Calculated properties

formula & symmetry & theory & result & lab value \\
\hline
Ge$_{2}$O$_{7}$S & #31 & r2SCAN & refractive index for light polarized along the a axis 1.635; refractive index n$_{b}$ (E ∥ b) 1.561; n (E ∥ c) 1.617 & - \\
C$_{5}$H$_{4}$MgN$_{2}$O$_{5}$ & #4 & r2SCAN and r2SCAN+rVV10 & refractive index n$_{b}$ (E ∥ b) 1.500; refractive index with the optical electric field at polar angle 17° from the z-axis and azimuthal angle 0° from the x-axis 1.663; refractive index with the optical electric field at polar angle 73° from the z-axis and azimuthal angle 180° from the x-axis 1.760 & - \\
BaS$_{3}$ & #18 & r2SCAN & refractive index for light polarized along the a axis 2.028; refractive index n$_{b}$ (E ∥ b) 2.512; n (E ∥ c) 2.519 & - \\
Mo$_{2}$WTe$_{6}$ & #156 & r2SCAN & ordinary refractive index 4.214; n (E ∥ c) 2.630 & - \\
alpha-TeO$_{2}$ & - & r2SCAN & ordinary refractive index 2.190; n (E ∥ c) 2.331 & refractive index = 2.3001 (paratellurite, at 532.1 nm, in the basal plane, 298 K), refractive index = 2.412 (single crystal, at 633 nm, along c) \\
CsCdPO4 & P21 & r2SCAN & refractive index with the optical electric field at polar angle 42° from the z-axis and azimuthal angle 0° from the x-axis 1.637; refractive index with the optical electric field at polar angle 48° from the z-axis and azimuthal angle 180° from the x-axis 1.650; refractive index n$_{b}$ (E ∥ b) 1.660 & - \\
33R-SiC & R3m & r2SCAN & ordinary refractive index 2.558; n (E ∥ c) 2.598 & SiC (6H, P63mc): refractive index = 2.68 (at 620 nm, along c, 293 K); SiC (α, P63mc): refractive index = 2.654 (in the basal plane, 298 K) \\
Sr2MgAsP & Cmc21 & r2SCAN & refractive index for light polarized along the a axis 2.682; refractive index n$_{b}$ (E ∥ b) 2.639; n (E ∥ c) 2.703 & - \\
SnInAgTe$_{4}$ & #82 & r2SCAN and r2SCAN+rVV10 & ordinary refractive index 3.247; n (E ∥ c) 3.276 & - \\
TiAg$_{3}$F$_{7}$ & #160 & r2SCAN & ordinary refractive index 1.871; n (E ∥ c) 1.828 & - \\
Nb2Co2InSb & I-42d & r2SCAN & ordinary refractive index 4.772; n (E ∥ c) 4.761 & - \\
Al$_{2}$Se$_{2}$S & #44 & r2SCAN and r2SCAN+rVV10 & refractive index for light polarized along the a axis 2.279; refractive index n$_{b}$ (E ∥ b) 2.252; n (E ∥ c) 2.232 & - \\
beta-Li3PO4 & Pmn21 & r2SCAN & refractive index for light polarized along the a axis 1.562; refractive index n$_{b}$ (E ∥ b) 1.557; n (E ∥ c) 1.570 & refractive index = 1.567 (lithiophosphate, at 589 nm, greatest principal value), refractive index = 1.566 (at 589 nm, greatest principal value, optical mineralogy) \\
BaSrCaWO6 & Cm & r2SCAN & refractive index with the optical electric field at polar angle 43° from the z-axis and azimuthal angle 0° from the x-axis 2.019; refractive index n$_{b}$ (E ∥ b) 2.019; refractive index with the optical electric field at polar angle 47° from the z-axis and azimuthal angle 180° from the x-axis 2.024 & - \\
Ga2S3 & Cm & r2SCAN & refractive index with the optical electric field at polar angle 82° from the z-axis and azimuthal angle 180° from the x-axis 2.143; refractive index with the optical electric field at polar angle 8° from the z-axis and azimuthal angle 0° from the x-axis 2.244; refractive index n$_{b}$ (E ∥ b) 2.269 & - \\
MoN$_{2}$ & #187 & r2SCAN & ordinary refractive index 3.979; n (E ∥ c) 3.602 & - \\
MgCd4S5 & R3m & r2SCAN & ordinary refractive index 2.258; n (E ∥ c) 2.245 & - \\
NbTlOBr$_{4}$ & #5 & r2SCAN & refractive index with the optical electric field at polar angle 71° from the z-axis and azimuthal angle 0° from the x-axis 2.152; refractive index n$_{b}$ (E ∥ b) 2.188; refractive index with the optical electric field at polar angle 19° from the z-axis and azimuthal angle 180° from the x-axis 2.496 & - \\
Ge & #96 & r2SCAN & ordinary refractive index 5.327; n (E ∥ c) 4.692 & Ge (amorphous): refractive index = 4 (long-wavelength limit); Ge (diamond, Fd-3m): refractive index = 4 (300 K) \\
ZnSrBaAs$_{2}$ & #36 & r2SCAN and r2SCAN+rVV10 & refractive index for light polarized along the a axis 3.093; refractive index n$_{b}$ (E ∥ b) 3.057; n (E ∥ c) 3.085 & - \\
C$_{12}$H$_{8}$CdN$_{2}$O$_{4}$S & #113 & r2SCAN & ordinary refractive index 1.546; n (E ∥ c) 1.968 & - \\
Li$_{2}$VO$_{6}$P & #33 & r2SCAN & refractive index for light polarized along the a axis 1.757; refractive index n$_{b}$ (E ∥ b) 1.822; n (E ∥ c) 1.833 & - \\
NbNaS$_{6}$ & #9 & r2SCAN & refractive index with the optical electric field at polar angle 85° from the z-axis and azimuthal angle 0° from the x-axis 2.237; refractive index n$_{b}$ (E ∥ b) 2.266; refractive index with the optical electric field at polar angle 5° from the z-axis and azimuthal angle 180° from the x-axis 2.735 & - \\
TaCu$_{3}$Te$_{3}$S & #160 & r2SCAN & ordinary refractive index 2.904; n (E ∥ c) 2.767 & - \\
In$_{2}$GeTe$_{4}$ & #82 & r2SCAN and r2SCAN+rVV10 & ordinary refractive index 3.287; n (E ∥ c) 3.299 & - \\
S & P3221 & r2SCAN & ordinary refractive index 2.006; n (E ∥ c) 2.901 & S (amorphous): refractive index = 1.998 (at 589 nm, 298 K); S (α, orthorhombic, Fddd): refractive index = 2.0377 (at 589 nm, orthorhombic) \\
Ti$_{3}$O$_{3}$N$_{2}$ & #8 & r2SCAN & refractive index with the optical electric field at polar angle 57° from the z-axis and azimuthal angle 0° from the x-axis 2.651; refractive index with the optical electric field at polar angle 33° from the z-axis and azimuthal angle 180° from the x-axis 2.799; refractive index n$_{b}$ (E ∥ b) 2.861 & - \\
Te2SO4F6 & P212121 & r2SCAN & refractive index for light polarized along the a axis 1.576; refractive index n$_{b}$ (E ∥ b) 1.651; n (E ∥ c) 1.671 & - \\
InP$_{4}$N$_{7}$ & #31 & r2SCAN & refractive index for light polarized along the a axis 2.245; refractive index n$_{b}$ (E ∥ b) 2.206; n (E ∥ c) 2.192 & - \\
GaSrPO & #186 & r2SCAN & ordinary refractive index 2.659; n (E ∥ c) 2.142 & - \\
LaP2 & Cc & r2SCAN & refractive index with the optical electric field at polar angle 60° from the z-axis and azimuthal angle 0° from the x-axis 3.632; refractive index with the optical electric field at polar angle 30° from the z-axis and azimuthal angle 180° from the x-axis 3.685; refractive index n$_{b}$ (E ∥ b) 3.719 & - \\
ZnSrOSe & #186 & r2SCAN & ordinary refractive index 2.265; n (E ∥ c) 2.033 & - \\